{"formula": "TiWMoNi", "sg": "F-43m", "xc": "LDA", "calculated band-gap energy [eV]": 0.00}
{"formula": "Cd₂MgS₃", "sg": "Imm2", "xc": "GGA-PBEsol", "remark": "without LO-TO splitting", "highest-frequency Γ mode without LO–TO splitting [1/cm]": 340}
{"formula": "rock-salt NaF", "case": "+2% uniaxial strain along [111]", "xc": "PBE+D3", "cell volume per atom [Å³ per atom]": 12.5, "measured": "unstrained NaF (Fm-3m): volume 12.44 Å³/atom (303 K, diffraction)"}
{"formula": "CaYGeH", "sg": "P6̄m2", "xc": "LDA", "softest optical mode frequency at q = 0 (negative if unstable) [1/cm]": -98.69}
{"formula": "α-Sn", "sg": "Fd-3m", "case": "-2.4% uniaxial strain along [110], other dimensions held", "xc": "GFN1-xTB (tight binding)", "E_strain [meV/atom]": 5.775, "σ (uniaxial, tension positive) [GPa]": -2.243}
{"formula": "hexagonal La₂O₃", "case": "at 7.5 GPa", "xc": "PBEsol+D3(BJ)", "cell volume per atom [Å³ per atom]": 14.8, "measured": "La2O3 (Ia-3) at ambient pressure: volume 18.62 Å³/atom (diffraction)"}
{"formula": "rock-salt CaS", "sg": "Fm-3m", "case": "at 2 GPa", "xc": "GGA-PBE", "remark": "without LO-TO splitting", "highest-frequency Γ mode without LO–TO splitting [1/cm]": 232, "measured": "CaS (Fm-3m) at ambient pressure: highest zone-centre phonon 232 cm⁻¹ (infrared spectroscopy)"}
{"formula": "YGaN₂", "sg": "P4̄m2", "case": "+1.5% biaxial strain in the (110) plane", "xc": "GGA-PBEsol", "incompressibility [GPa]": 133}
{"formula": "B2NAs", "sg": "P-4m2", "case": "-1% biaxial strain in the (001) plane", "xc": "GGA-PBEsol", "calculated band-gap energy [eV]": 0.00}
{"formula": "cubic BAs", "sg": "F4̄3m", "case": "-3% biaxial strain in the (001) plane", "xc": "GFN1-xTB (tight binding)", "electron effective mass [mₑ]": 0.35}
{"formula": "SrGaGeH", "sg": "P3m1", "case": "+1% biaxial strain in the (0001) plane", "xc": "GGA-PBEsol", "arithmetic mean of the Voigt and Reuss shear moduli [GPa]": 41.37, "Young's modulus E in the Hill approximation [GPa]": 96.70, "elastic tensor component C11 [GPa]": 132.3, "elastic tensor component C12 [GPa]": 27.78, "elastic tensor component C13 [GPa]": 20.91}
{"formula": "TiS", "sg": "P4/nmm", "xc": "r²SCAN", "ρλ perpendicular to the c-axis [10⁻¹⁶ Ω m²]": 6.012, "out-of-plane (c-axis) ρλ product [10⁻¹⁶ Ω m²]": 56.69}
{"formula": "TaNbGe", "sg": "P3m1", "xc": "WC", "electronic DOS in a window of about ±0.2 eV centered on the Fermi energy [states/eV per atom]": 0.519, "mean Fermi speed [10⁵ m/s]": 4.301}
{"formula": "PtAu", "sg": "R3̄m", "xc": "GGA-PBE", "cell volume per atom [Å³ per atom]": 16.8}
{"formula": "CsCl-type HfRu", "xc": "optB88-vdW", "calculated band-gap energy [eV]": 0.00}
{"formula": "hexagonal WC", "sg": "P-6m2", "case": "+2.25% biaxial strain in the (10-10) plane", "xc": "CHGNet 0.3.0 (machine-learned potential)", "remark": "without LO-TO splitting", "highest-frequency Γ mode without LO–TO splitting [1/cm]": 359}
{"formula": "NbW3", "sg": "P4/mmm", "xc": "r²SCAN", "directionally averaged resistivity–mean free path product [10⁻¹⁶ Ω m²]": 9.788, "ρλ perpendicular to the c-axis [10⁻¹⁶ Ω m²]": 9.919, "out-of-plane (c-axis) ρλ product [10⁻¹⁶ Ω m²]": 9.535, "Poisson's ratio νH in the Hill approximation": 0.305, "polycrystalline longitudinal sound velocity [km s⁻¹]": 5.238, "transverse sound velocity vt of the polycrystalline aggregate [km s⁻¹]": 2.773}
{"formula": "K", "sg": "Im3̄m", "case": "at 3 GPa", "xc": "r²SCAN", "electron-phonon coupling strength λ": 0.062, "mean free path of electrons at 300 K [nm]": 60.58, "measured": "K (Im-3m) at ambient pressure: electron–phonon coupling constant 0.13 (recommended thermodynamic lambda)"}
{"formula": "ordered Sc₀.₂₅Ga₀.₂₅Al₀.₅N", "sg": "I4̄", "xc": "GGA-PBEsol", "directionally averaged long-wavelength refractive index": 2.388, "optical anisotropy Δn (ne − no)": -0.017}
{"formula": "TaWNb₂", "sg": "Fm3̄m", "xc": "r²SCAN", "remark": "without LO-TO splitting", "highest-frequency Γ mode without LO–TO splitting [1/cm]": 218}
{"formula": "wurtzite ZnO", "sg": "P63mc", "case": "at 8 GPa", "xc": "LDA", "calculated band-gap energy [eV]": 0.86, "measured": "ZnO (P63mc) at ambient pressure: band gap 3.37 eV (300 K)"}
{"formula": "Ca₂N", "sg": "R3̄m", "case": "-0.75% biaxial strain in the (0001) plane", "xc": "PBE+D3(BJ)", "electronic DOS in a window of about ±0.2 eV centered on the Fermi energy [states/eV per atom]": 0.292, "mean Fermi speed [10⁵ m/s]": 4.679}
{"formula": "half-Heusler LuNiSb", "xc": "GGA-PBEsol", "enthalpy of formation [eV per atom]": -0.90}
{"formula": "graphite (C)", "sg": "P6₃/mmc", "case": "-0.5% biaxial strain in the (0001) plane", "xc": "LDA", "E_strain [meV/atom]": 1.694, "mean in-plane normal stress in the tension-positive convention [GPa]": -6.816}